Calculations on a (10-10) thin film of HfSi (~13 Å thick, outermost Si replaced by Pt) with DFT-PBE yield a calculated VBM–CBM gap of 0.00 eV.

Calculations on Ni2In3(0001) surface [P-3m1] (d_slab = 5.4 Å) with DFT-r2SCAN yield a calculated VBM–CBM gap of 0.00 eV.

Calculations on InSb-I(1 1 0) surface (d_slab = 18.8 Å) with DFT-PBE yield a calculated VBM–CBM gap of 0.25 eV. In experiments on bulk InSb (zincblende, F-43m), the band gap is 0.18 eV (298 K).

Calculations on an ultrathin sheet of Bi2Te2Se [R-3m] (3 monolayers) with HSE06@PBE yield a calculated VBM–CBM gap of 0.61 eV. Experiment gives bulk Bi2Te2Se (kawazulite, rhombohedral tetradymite-type, R-3m) a band gap of 0.3 eV (single crystal, 295 K, infrared reflectance with Kramers-Kronig analysis).

With DFT-PBEsol, we obtain for LuNbO4(0 0 1) surface [P21] (d_slab = 5.3 Å) a calculated VBM–CBM gap of 2.38 eV.

With LDA (VWN), we obtain for a sheet of tetragonal BiOCl [P4/nmm] (1 layer) a calculated VBM–CBM gap of 2.67 eV. As measured, bulk BiOCl (P4/nmm) has a band gap of 3.2 eV (indirect).

With r²SCAN+rVV10, we obtain for HfTiO4 [C2] a calculated VBM–CBM gap of 2.95 eV. In experiments on HfTiO4 (orthorhombic, Pbcn), the optical gap is 3.42 eV (film, annealed, indirect allowed transition, XPS Hf:Ti 0.38:0.62, optical absorption).

With HSE06+D4, we obtain for Hg4ZnS5 [R3m] a calculated VBM–CBM gap of 0.64 eV.

Calculations on the (001) surface of Pd2Ni3 [Immm] (13.3 Å film) with DFT-PBEsol yield a calculated VBM–CBM gap of 0.00 eV.

With HSE06@PBE, we obtain for an ultrathin sheet of PbO [Pmn21] (4 monolayers) a calculated VBM–CBM gap of 2.72 eV. When PbO (P4/nmm) is measured, the band gap is 1.94 eV (an indirect gap, at 300 K, by optical absorption, on a single crystal).

Calculations on the (11-20) surface of Ti4CoAlN2 [P-6m2] (4.4 Å film) with DFT-PBEsol yield a calculated VBM–CBM gap of 0.00 eV.

With WC, we obtain for SrPdPt [Imma] a calculated VBM–CBM gap of 0.00 eV.

Calculations on wurtzite GaP(11-20) surface (d_slab = 7.7 Å) with HSE06@PBE yield a calculated VBM–CBM gap of 2.43 eV. As measured, GaP (P63mc) has a band gap of 2.19 eV (nanostructure, film, 10 K, photoluminescence excitation).

With DFT-PBEsol, we obtain for L12-ordered Fe3Pd(1 1 1) surface (d_slab = 6.4 Å) a calculated VBM–CBM gap of 0.00 eV.

With HSE06@PBE, we obtain for Sn2HfGe3Si2O16 [Pmm2] a calculated VBM–CBM gap of 3.64 eV.

Calculations on an ultrathin sheet of HfZrSe4 [C2/m] (2 monolayers) with PBE0@PBE yield a calculated VBM–CBM gap of 1.75 eV.

Calculations on InGa4As5 [I-4] with GW (G0W0 from PBE) yield a calculated VBM–CBM gap of 0.99 eV. As measured, Ga0.8In0.2As (alloy, F-43m) has a band gap of 1.13 eV (film, 300 K, direct, epitaxial single crystal on (100) GaAs, n = 1e17 to 1e18 cm-3, electroreflectance).

With HSE06@PBE, we obtain for NaInS2(11-20) surface [R-3m] (d_slab = 3.8 Å) a calculated VBM–CBM gap of 3.54 eV. As measured, bulk NaInS2 (R-3m) has a band gap of 2.3 eV.

With DFT-HSE06, we obtain for the (001) surface of SnGeO4 [P2/c] (5.1 Å film) a calculated VBM–CBM gap of 4.30 eV.

With DFT-PBE, we obtain for tetragonal Mn2As [P4/nmm] a calculated VBM–CBM gap of 0.00 eV.

Calculations on Pd3Ga [Pm-3m] with vdW-DF-C09 yield a calculated VBM–CBM gap of 0.00 eV.

With DFT (LDA), we obtain for 2H-AgCoO2(11-20) surface [P63/mmc] (d_slab = 5.7 Å) a calculated VBM–CBM gap of 0.00 eV.

Calculations on BaSnF6(11-20) surface [R-3] (d_slab = 11.4 Å) with HSEsol yield a calculated VBM–CBM gap of 7.19 eV.

Calculations on Pr [Fm-3m] with revPBE yield a calculated VBM–CBM gap of 0.00 eV. As measured, Pr (P63/mmc) has a band gap of 0 eV (a metal, no gap).